Calculated properties

Compound & Symmetry & System & Theory & Remark & Result & lab value \\
\hline
PbSn3Ge4Si4 & Cm, #8 & -0.5% [010] uniaxial strain & r2SCAN & - & energy relative to the unstrained cell 0.252 meV/atom; uniaxial stress, positive in tension -0.547 GPa & - \\
GaInTe2 & P-6m2, #187 & - & HSE06 & doubtful: the step to a band edge, which was taken from another method's bands, may not hold here & theoretical smallest direct gap 0.931 eV & - \\
SnSb2Se2Te2 & - & freestanding sheet, uniaxially strained by +3.2% along a shortest lattice vector, transverse dimensions unchanged & RPBE & doubtful & electron affinity 4.54 eV & - \\
SnPb4Se5 & I4/mmm, #139 & - & PBE & - & formation energy -0.54 eV per atom & - \\
InScN2 & P4/mmm, #123 & - & PBEsol & - & bulk modulus 196 GPa & - \\
Ni2LuB2C & I4/mmm, #139 & - & r2SCAN & - & density of states within about 0.2 eV of the Fermi level 0.490 states/eV per atom & - \\
ReAu2Cl6 & R-3 & - & r2SCAN+rVV10 & not the ground state & magnetic moment 0.33 μB per atom & - \\
wurtzite AlSb & - & - & PBEsol & - & volume 29.2 Å³ per atom & AlSb (F-43m): volume = 28.86 Å³/atom (diffraction) \\